Computed values

Crystal, Symmetry, System, Functional, Result, experiment
AlGa3P2Sb2, #5, -3% biaxial strain in the (100) plane, DFT-r2SCAN, unit cell dimension a 13.09 Å; b-axis lattice constant 5.631 Å; cell length c 5.629 Å; D_calc 4.801 g/cc; ⟨d_NN⟩ 2.422 Å; minimum first-shell coordination distance d_min of Sb 2.603 Å, -
BP, #42, -, r2SCAN+rVV10, unit cell dimension a 3.205 Å; b-axis lattice constant 7.559 Å; cell length c 5.540 Å; D_calc 2.068 g/cc; ⟨d_NN⟩ 1.848 Å; average distance d_avg from P to the 3 nearest atoms 1.849 Å, "BP (cubic, F-43m): density 2.97 g/cm³"
NaLi3Sr2Se4, #8, -, DFT-r2SCAN, unit cell dimension a 16.41 Å; b-axis lattice constant 4.408 Å; cell length c 7.651 Å; D_calc 3.628 g/cc; ⟨d_NN⟩ 2.744 Å; conventional unit-cell parameter β 117.8 °, -
MgBeCd4Se2Te4, #5, -, DFT-r2SCAN, unit cell dimension a 6.247 Å; b-axis lattice constant 18.57 Å; cell length c 6.256 Å; D_calc 5.268 g/cc; ⟨d_NN⟩ 2.597 Å; conventional unit-cell parameter β 90.64 °, -
double perovskite LiBa2ReO6, -, -, DFT-HSE06, unit cell dimension a 8.118 Å; D_calc 7.000 g/cc; ⟨d_NN⟩ 2.108 Å, "a = 8.121 Å (single crystal, single-crystal diffraction)"
Al2NP, #156, at 7.5 GPa, DFT-r2SCAN, unit cell dimension a 3.394 Å; cell length c 5.671 Å; D_calc 2.905 g/cc; ⟨d_NN⟩ 1.991 Å; minimum first-shell coordination distance d_min of Al 1.870 Å; distance from Al to its farthest first-shell neighbor 2.014 Å, -
antiperovskite Co3PdN, -, -, DFT-r2SCAN, unit cell dimension a 3.790 Å; D_calc 9.067 g/cc; ⟨d_NN⟩ 2.052 Å, "Co3PdN (Pm-3m): a = 3.806 Å (film, synchrotron X-ray diffraction)"
LaYCo, #71, +0.8% uniaxial strain along [100], DFT-r2SCAN, unit cell dimension a 3.648 Å; b-axis lattice constant 7.231 Å; cell length c 11.90 Å; D_calc 6.068 g/cc; ⟨d_NN⟩ 2.688 Å; minimum first-shell coordination distance d_min of La 2.617 Å, -
ordered Ge0.5Sn0.5Se, #12, -, DFT-r2SCAN, unit cell dimension a 5.835 Å; b-axis lattice constant 5.836 Å; cell length c 5.833 Å; D_calc 5.840 g/cc; ⟨d_NN⟩ 2.916 Å; average distance d_avg from Ge to the 6 nearest atoms 2.917 Å, -
Fr2NbSeCl5, I4mm, +3% uniaxial strain along [001], DFT-r2SCAN, unit cell dimension a 7.474 Å; cell length c 10.97 Å; D_calc 4.309 g/cc; ⟨d_NN⟩ 2.716 Å; minimum first-shell coordination distance d_min of Nb 2.335 Å; distance from Nb to its farthest first-shell neighbor 2.605 Å, -
WPd2Ag, #123, -, DFT-r2SCAN, unit cell dimension a 2.797 Å; cell length c 7.945 Å; D_calc 13.48 g/cc; ⟨d_NN⟩ 2.745 Å; minimum first-shell coordination distance d_min of Ag 2.797 Å; distance from Ag to its farthest first-shell neighbor 2.881 Å, -
Cu2O, Pn-3m, at 8 GPa, DFT-r2SCAN, unit cell dimension a 4.168 Å; D_calc 6.561 g/cc; ⟨d_NN⟩ 1.805 Å; minimum first-shell coordination distance d_min of Cu 1.805 Å; distance from Cu to its farthest first-shell neighbor 1.805 Å; volumetric change -5.374 %, "Cu2O (cubic, Pn-3m) at ambient pressure: density 6 g/cm³; Cu2O (cuprite, Pn-3m) at ambient pressure: a = 4.268 Å"
t-LaNbO4, -, -3% uniaxial strain along [001], DFT-r2SCAN, unit cell dimension a 5.444 Å; cell length c 11.28 Å; D_calc 5.878 g/cc; ⟨d_NN⟩ 1.970 Å; minimum first-shell coordination distance d_min of O 1.868 Å; distance from O to its farthest first-shell neighbor 1.868 Å, "unstrained LaNbO4 (monoclinic, C2/c): density 5.906 g/cm³ (powder, X-ray density, XRD unit cell)"
SrAgSCl, P4/nmm, -2.4% uniaxial strain along [001], DFT-r2SCAN, unit cell dimension a 4.478 Å; cell length c 9.133 Å; D_calc 4.770 g/cc; ⟨d_NN⟩ 2.790 Å; minimum first-shell coordination distance d_min of S 2.690 Å; distance from S to its farthest first-shell neighbor 2.690 Å, -
Sc2N, #186, -, DFT-r2SCAN, unit cell dimension a 3.226 Å; cell length c 10.70 Å; D_calc 3.580 g/cc; ⟨d_NN⟩ 2.218 Å; minimum distance from Sc to any other atom 2.204 Å, -
Zr2SnPtSe8, #156, +2% biaxial strain in the (0001) plane, r2SCAN+D3(BJ), unit cell dimension a 3.849 Å; cell length c 23.53 Å; D_calc 6.204 g/cc; ⟨d_NN⟩ 2.666 Å; minimum first-shell coordination distance d_min of Se 2.541 Å; distance from Se to its farthest first-shell neighbor 2.720 Å, -
TaN, P-62m, -, DFT-r2SCAN, unit cell dimension a 5.201 Å; cell length c 2.910 Å; D_calc 14.25 g/cc; ⟨d_NN⟩ 2.082 Å, "a = 5.191, c = 2.906 Å (ε, hexagonal), density 13800 kg/m³ (ε, hexagonal)"
2H-CuAlO2, #194, -2.4% biaxial strain in the (11-20) plane, DFT-r2SCAN, unit cell dimension a 2.804 Å; cell length c 11.02 Å; D_calc 5.318 g/cc; ⟨d_NN⟩ 1.828 Å; minimum first-shell coordination distance d_min of O 1.818 Å; distance from O to its farthest first-shell neighbor 1.898 Å, "unstrained CuAlO2 (delafossite, 2H, P63/mmc): a = 2.863, c = 11.314 Å; unstrained CuAlO2 (rhombohedral, R-3m): density 5.104 g/cm³ (X-ray)"
MgGeN2, #122, at 9 GPa, DFT-r2SCAN, unit cell dimension a 4.618 Å; cell length c 8.369 Å; D_calc 4.650 g/cc; ⟨d_NN⟩ 1.895 Å; minimum first-shell coordination distance d_min of Ge 1.846 Å; distance from Ge to its farthest first-shell neighbor 1.846 Å, "MgGeN2 (Pna21) at ambient pressure: density 4.41 g/cm³ (X-ray density, X-ray powder diffraction)"
wurtzite GaP, P63mc, at 0.5 GPa, DFT-r2SCAN, unit cell dimension a 3.835 Å; cell length c 6.326 Å; D_calc 4.151 g/cc; ⟨d_NN⟩ 2.354 Å; minimum first-shell coordination distance d_min of Ga 2.354 Å; distance from Ga to its farthest first-shell neighbor 2.364 Å, "GaP (P63mc): a = 3.842, c = 6.335 Å (nanostructure, synchrotron X-ray diffraction); GaP (cubic, F-43m) at ambient pressure: density 4.138 g/cm³ (300 K)"
PdSnS4, #12, -, r2SCAN+D3(BJ), unit cell dimension a 11.25 Å; b-axis lattice constant 3.603 Å; cell length c 6.184 Å; D_calc 4.764 g/cc; ⟨d_NN⟩ 2.425 Å; conventional unit-cell parameter β 100.7 °, -
V2Ir3In, #123, -, DFT-r2SCAN, unit cell dimension a 2.831 Å; cell length c 10.99 Å; D_calc 14.95 g/cc; ⟨d_NN⟩ 2.643 Å, -
8H-ZnS, -, -, DFT-r2SCAN, unit cell dimension a 3.809 Å; cell length c 24.91 Å; D_calc 4.134 g/cc; ⟨d_NN⟩ 2.333 Å; minimum first-shell coordination distance d_min of S 2.333 Å; distance from S to its farthest first-shell neighbor 2.338 Å, "a = 3.82, c = 24.96 Å (8H); ZnS (α, P63mc): density 3.98 g/cm³ (300 K)"
Mg2Cd4S3Se3, #156, at 1.5 GPa, DFT-r2SCAN, unit cell dimension a 4.171 Å; cell length c 20.34 Å; D_calc 4.505 g/cc; ⟨d_NN⟩ 2.523 Å; minimum first-shell coordination distance d_min of Mg 2.432 Å; distance from Mg to its farthest first-shell neighbor 2.557 Å, -
BaTe, R3m, -, DFT-HSE06, unit cell dimension a 4.869 Å; cell length c 25.57 Å; D_calc 5.027 g/cc; ⟨d_NN⟩ 3.512 Å, BaTe (Fm-3m): density 5.13 g/cm³ (298 K)
In4GeSb2S, #121, -, DFT-r2SCAN, unit cell dimension a 6.308 Å; cell length c 12.67 Å; D_calc 5.321 g/cc; ⟨d_NN⟩ 2.689 Å, -
AsF3, Pna21, at 1.5 GPa, r2SCAN+D3(BJ), unit cell dimension a 6.587 Å; b-axis lattice constant 4.922 Å; cell length c 7.020 Å; D_calc 3.850 g/cc; ⟨d_NN⟩ 1.750 Å; minimum first-shell coordination distance d_min of As 1.747 Å, -
SrCu2O3, #65, -, DFT-r2SCAN, unit cell dimension a 3.927 Å; b-axis lattice constant 11.48 Å; cell length c 3.512 Å; D_calc 5.512 g/cc; ⟨d_NN⟩ 2.013 Å, "a = 3.931, b = 11.563, c = 3.493 Å (powder, diffraction, on the paper's own axes)"
monoclinic WO3, #14, -2% uniaxial strain along [100], DFT-r2SCAN, unit cell dimension a 7.342 Å; b-axis lattice constant 7.442 Å; cell length c 10.78 Å; D_calc 7.273 g/cc; ⟨d_NN⟩ 1.790 Å; minimum first-shell coordination distance d_min of W 1.750 Å, "WO3 (monoclinic, P21/c): a = 7.297, b = 7.528, c = 7.68 Å (powder, P21/n setting, XRD Rietveld refinement, on the paper's own axes); unstrained WO3 (P21/c): density 7.16 g/cm³ (specific gravity)"
TaRh2Al3, #123, -, DFT-r2SCAN, unit cell dimension a 2.940 Å; cell length c 9.931 Å; D_calc 9.050 g/cc; ⟨d_NN⟩ 2.612 Å; average distance d_avg from Ta to the 12 nearest atoms 2.881 Å, -
TiPt2Se5Te, #8, at 1.5 GPa, r2SCAN+D3(BJ), unit cell dimension a 6.225 Å; b-axis lattice constant 10.91 Å; cell length c 6.225 Å; D_calc 7.947 g/cc; ⟨d_NN⟩ 2.502 Å; minimum first-shell coordination distance d_min of Te 2.624 Å, -
orthorhombic SiS2, Ibam, -, r2SCAN+D3(BJ), unit cell dimension a 5.499 Å; b-axis lattice constant 9.601 Å; cell length c 5.517 Å; D_calc 2.103 g/cc; ⟨d_NN⟩ 2.131 Å, "a = 5.564 Å (structure determination, on the paper's own axes), density 2.04 g/cm³ (orthorhombic)"